First-principles data

CaZrO2S [P4/mmm]
functional: r²SCAN
electron effective mass: 0.47 m0

trigonal TiSn₃S₅Se₃ [P3m1]
functional: PET-OMAD-S+D3(BJ) (machine-learned potential)
frequency of the lowest Γ-point optical mode (negative values denote imaginary frequencies): 21.40 cm-1

rhombohedral CsKCl₂ [R3̄m], at 4 GPa
functional: HSE06@PBE
calculated energy band gap: 6.68 eV

Ir3VO8 [Cmmm], on the lattice of Nb3VO8
functional: PBE
remark: doubtful
maximum site-projected spin moment: 0.559 μ_B

MgCdZn2O4 [P3m1], P3m1 order with 30% unlike pairs
functional: LDA
energy relative to the P3m1 ordering with 20% unlike pairs: -4.293 meV per atom

ZrGa2-type TiAl₂, +2.25% uniaxial strain along [001], other dimensions held
functional: PET-OMat-S (machine-learned potential)
elastic strain energy: 4.448 meV per atom
axial stress under uniaxial loading (tensile positive): 3.841 GPa

cubic CaBi₃ [Pm3̄m]
functional: PET-MAD-S 1.6 (machine-learned potential)
bulk modulus K: 49 GPa

orthorhombic Fe₃CoNi₈ [Pmmm], -1.2% biaxial strain in the (001) plane
functional: PBEsol
average DOS within approximately ±0.4 eV of the Fermi level: 0.828 states/eV per atom
degree of spin polarisation around EF: -54.27 %
maximum site-projected spin moment: 2.820 μ_B
elastic strain energy: 2.996 meV per atom
direction-averaged in-plane stress σip (positive for tension): -3.710 GPa

monoclinic Zr₂Si₂SO₇ [Cm]
functional: PBE0@PBE
calculated direct gap Eg,dir: 5.603 eV

monoclinic Sn₂Ge₃SiN₈ [Cm], +1.5% biaxial strain in the (001) plane, other dimensions held
functional: HSE06@PBE
calculated direct gap Eg,dir: 2.063 eV

monoclinic GaAlO₃ [Cm]
functional: PET-OMat-S+D3(BJ) (machine-learned potential)
cell volume per atom: 10.1 Å³ per atom

hexagonal GdYN₂ [P6̄m2], at 5 GPa
functional: revPBE
net magnetic moment μ: 1.75 Bohr magnetons per atom

orthorhombic Ta₃NbO₁₀ [Pmm2]
functional: r²SCAN
cell volume per atom: 12.5 Å³ per atom

monoclinic SnGeSi₄O₁₂ [C2], -0.8% biaxial strain in the (001) plane
functional: RPBE
remark: doubtful
directional harmonic mean hole mass ⟨1/mh*⟩⁻¹: 3.760 m0

monoclinic SiO₂ [Cc], +3.6% shear strain between [100] and [010]
functional: LDA
calculated direct gap Eg,dir: 5.434 eV
experiment: unstrained SiO2 (P42/mnm): optical gap 8.75 eV (single crystal, 290 K, optical absorption threshold)

orthorhombic CdZnSeS [Pmm2], -1% biaxial strain in the (001) plane
functional: GW (G0W0 from PBE)
calculated direct gap Eg,dir: 1.613 eV
experiment: Cd0.5Zn0.5S0.5Se0.5 (wurtzite, P63mc): band gap 2.43 eV (film, 300 K, optical transmission)

orthorhombic Ba₄CoNbO₈ [Cmmm]
functional: PBE+U
cell volume per atom: 16.2 Å³ per atom

orthorhombic InSb [Immm]
functional: PET-OMat-S (machine-learned potential)
Hill-averaged shear modulus GH: 25.00 GPa
modulus of elasticity (Hill average): 63.56 GPa
relative energy vs. the sphalerite-type polymorph: 110.3 meV per atom
experiment: InSb (F-43m): shear modulus 22.1 GPa (isotropic average of measured elastic constants); InSb (zincblende, F-43m): Young's modulus 61.9 GPa (isotropic polycrystal average)

tetragonal RhPt [P4/mmm]
functional: PBEsol
cell volume per atom: 14.2 Å³ per atom

monoclinic Nb₂W₂SSe₇ [Pm], +2% biaxial strain in the (001) plane
functional: LDA
calculated energy band gap: 0.00 eV

Li2SbNbO6 [R-3]
functional: PBEsol
ρ: 5.125 g/cm³
average distance from each atom to its closest neighbor: 1.972 Å
unit cell dimension a: 5.150 Å
c-axis length: 13.73 Å
average distance from the Sb site to its 6 nearest neighbors: 1.988 Å

monoclinic Ag₅CuSn₂ [P2₁/m]
functional: PET-OMat-S (machine-learned potential)
cell volume per atom: 18.7 Å³ per atom

α-SnO [P4/nmm], +3% biaxial strain in the (001) plane, other dimensions held
functional: LDA
calculated energy band gap: 0.66 eV
experiment: unstrained SnO (P4/nmm): band gap 0.7 eV

MgPdF4 [Cmmm], +2% biaxial strain in the (010) plane
functional: PW91
cell volume per atom: 13.3 Å³ per atom

Ca2ScTaO6 [I4/m]
functional: RPBE
calculated energy band gap: 3.63 eV

orthorhombic CaCdAsI [Pmm2]
functional: PET-MAD-S 1.6 (machine-learned potential)
Hill-averaged shear modulus GH: 5.49 GPa
modulus of elasticity (Hill average): 15.26 GPa

monoclinic LaCN [C2/m]
functional: r²SCAN
formation energy from the elements: -0.66 eV/atom

hexagonal WC
functional: r²SCAN
cell volume per atom: 10.4 Å³ per atom
experiment: volume 10.32 Å³/atom (diffraction)

rhombohedral Zr₂FeCu₃ [R3̄m], on the lattice of Zr2FePt3
functional: PBEsol
net magnetic moment μ: 0.11 Bohr magnetons per atom

MgI2 [P63/mmc]
functional: PBEsol
cell volume per atom: 40.3 Å³ per atom
experiment: MgI2 (P-3m1): volume 34.18 Å³/atom (150 K, diffraction)

trigonal Ge₂As₂Te₅ [P3̄m1]
functional: rev-vdW-DF2
cell volume per atom: 27.6 Å³ per atom

orthorhombic Ga₆NP₅ [C222], +2.4% biaxial strain in the (001) plane, other dimensions held
functional: GFN1-xTB (tight binding)
elastic strain energy: 11.30 meV per atom
direction-averaged in-plane stress σip (positive for tension): 3.434 GPa